Simulation summary

At the DFT-r2SCAN level, YGa4N5 (space group C2/m, No. 12) (remark: doubtful) shows a m_h* (harmonic average over directions) of 0.705 m_0.
At the MS2 level, zinc-blende Si0.5Sn0.5 shows a formation energy from the elements of 0.2 eV atom⁻¹.
According to PET-OMat-S (machine-learned potential), Ru2CoAl3 (space group Pmmm) has a lowest optical phonon frequency at Γ (imaginary shown as negative) of 80.21 1/cm.
At the DFT-PBEsol level, BiCu2Sn (space group Pmmn, No. 59) shows a V/N of 21 Å³ per atom.
According to PET-MAD-S 1.6 (machine-learned potential), HfWS4 (space group Pc, No. 7) has a bulk modulus B_0 of 113 GPa.
According to DFT-PBE, hexagonal indium nitride (under uniaxial strain of -1.5% in the [0001] direction) (remark: without LO-TO splitting) has an ω_max(Γ) of 543 1/cm. In experiments on InN (F-43m), the highest zone-centre phonon is 457 cm⁻¹ (film, Raman scattering).
At the DFT-PBEsol level, ordered W0.5Mo0.5 (space group C2/m, No. 12) shows a lattice constant a of 5.438 Å, a b-axis lattice constant of 17.76 Å, a lattice parameter c of 2.727 Å, a calculated density of 14.98 g/cc, an average distance from each atom to its closest neighbor of 2.715 Å and a conventional unit-cell parameter β of 109.5 deg.
According to LAK, ordered Sc0.4In0.4Al0.2N (space group R3m, No. 160) ((0001) plane strained biaxially by +0.8%) has a calculated energy gap of 1.7 eV.
At the DFT-HSE06 level, Zr2TiSiO8 (space group I-4m2, No. 119) shows a calculated smallest direct gap of 5.228 eV.
At the DFT-r2SCAN level, WReS2Se2 (space group Pm, No. 6) (+4.5% (001) biaxial strain, out-of-plane dimension fixed) (remark: doubtful: the average over energy may be far from the value at the Fermi level itself, and can even change the other way) shows a near-Fermi-level density of states (DOS, window half-width ≈ 0.4 eV) of 0.389 states/eV per atom.
At the DFT-r2SCAN level, SrYCoO4 (space group Cmmm) (Amm2 order with 67% unlike pairs) (remark: doubtful) shows a near-Fermi-level density of states (DOS, window half-width ≈ 0.4 eV) of 0.221 states/eV per atom, a spin polarisation near the Fermi level of -69.07 % and a largest atomic spin magnetic moment of 2.744 Bohr magnetons.
At the DFT (LDA) level, ordered W0.5Mo0.5Se2 (space group P-6m2, No. 187) (+2% (0001) biaxial strain, out-of-plane dimension fixed) (remark: doubtful) shows an effective mass of electrons of 0.55 m_0.
According to DFT-PBEsol, NaLiNb2O6 (space group R3) has a formation energy from the elements of -2.6 eV atom⁻¹.
At the DFT-r2SCAN level, BC8 carbon shows a calculated density of 3.567 g/cc, an average distance from each atom to its closest neighbor of 1.450 Å, a lattice constant a of 4.473 Å and an average distance from the C site to its 4 nearest neighbors of 1.585 Å. Experiment gives C (phase not stated) a density of 3.5 g/cm³ (293 K, higher of two allotrope values).
According to DFT-PBE, ordered Hf0.5Zr0.5GeO4 (space group C222, No. 21) has a V/N of 13 Å³ per atom.
At the DFT (LDA) level, ScBN2 (space group Amm2, No. 38) shows a formation energy from the elements of -1.2 eV atom⁻¹.
According to DFT (LDA), magnesium silicon nitride (MgSiN2) (space group P3m1, No. 156) has a calculated smallest direct gap of 1.807 eV. Measurements on MgSiN2 (Pna21) find a smallest direct gap of 6.35 eV (film, optical transmittance).
At the HSE06@PBE level, ordered Mg0.25Zn0.75S0.5Se0.5 (space group P3m1, No. 156) (at p = 2 GPa) shows a calculated smallest direct gap of 2.986 eV.
According to DFT-PBE, B2 CoTi (space group Pm-3m) has a near-Fermi-level density of states (DOS, window half-width ≈ 0.2 eV) of 0.904 states/eV per atom, an average electron speed at the Fermi level of 3.395 10⁵ m/s, a spin polarisation near the Fermi level of 41.92 %, a largest atomic spin magnetic moment of 0.948 Bohr magnetons, an unscreened plasma energy averaged over polarisation directions of 4.950 eV and a mean ρ_0 × λ over crystal directions of 8.234 10⁻¹⁶ Ω m².
At the SevenNet-0 (machine-learned potential) level, HfGeN2 (space group P4/mmm, No. 123) shows a formation energy from the elements of -0.5 eV atom⁻¹.
According to rev-vdW-DF2, CdGeSb2Se5 (space group P3m1, No. 156) (+1% (0001) biaxial strain, out-of-plane dimension fixed) has a calculated smallest direct gap of 0.241 eV.
At the GLLB-SC level, Cs2HfS3 (space group P21/m) (-0.75% uniaxial strain along [001]) shows an effective mass of electrons of 0.83 m_0.
According to DFT-PBE, InHgO (space group Cmme, No. 67) has a near-Fermi-level density of states (DOS, window half-width ≈ 0.4 eV) of 0.423 states/eV per atom.
According to DFT-PBE, MnSbSe2I (space group C2/m) has a net spin moment of 1.0 μB per atom.
According to SevenNet-0 (machine-learned potential), Pd2AuAg (space group Pmm2) has a lowest optical phonon frequency at Γ (imaginary shown as negative) of 52.77 1/cm.
At the PET-OMAD-S (machine-learned potential) level, ordered LiTa0.5Nb0.5O3 (space group Amm2, No. 38) ((100) plane strained biaxially by +4.5%) shows a strain energy E_s of 17.36 meV per atom and a mean biaxial stress (tension positive) of 4.124 GPa.
According to GFN1-xTB (tight binding), nickel disilicide (NiSi2) (space group Fm-3m, No. 225) (shear strain of +1.5% between the [001] and [110] directions) has a strain energy E_s of 0.143 meV per atom and a shear stress τ of 0.236 GPa.
At the DFT-PBEsol level, lanthanum lutetium oxide (LaLuO3) (space group P3m1, No. 156) (under uniaxial strain of -0.75% in the [11-20] direction) shows a mean transverse normal strain of 0.383 %.
According to HSE06@PBE, cubic potassium calcium fluoride has a calculated energy gap of 8.3 eV. Experiment gives KCaF3 (Pnma) a band gap of 10.86 eV.
According to r²SCAN+D3(BJ), BiSbSe3 (space group R3m, No. 160) has a calculated density of 6.733 g/cc, an average distance from each atom to its closest neighbor of 2.857 Å, a lattice constant a of 4.083 Å, a lattice parameter c of 29.08 Å and an avg. 1NN shell distance (Se site) of 2.926 Å.
According to DFT-r2SCAN, ordered Zr0.5Ti0.5N (space group R-3m, No. 166) ((0001) plane strained biaxially by -1.2%) has a near-Fermi-level density of states (DOS, window half-width ≈ 0.2 eV) of 0.385 states/eV per atom.
At the BLYP level, Li2AgBr3 (space group C2/m) (remark: doubtful) shows a m_h* (harmonic average over directions) of 1.043 m_0.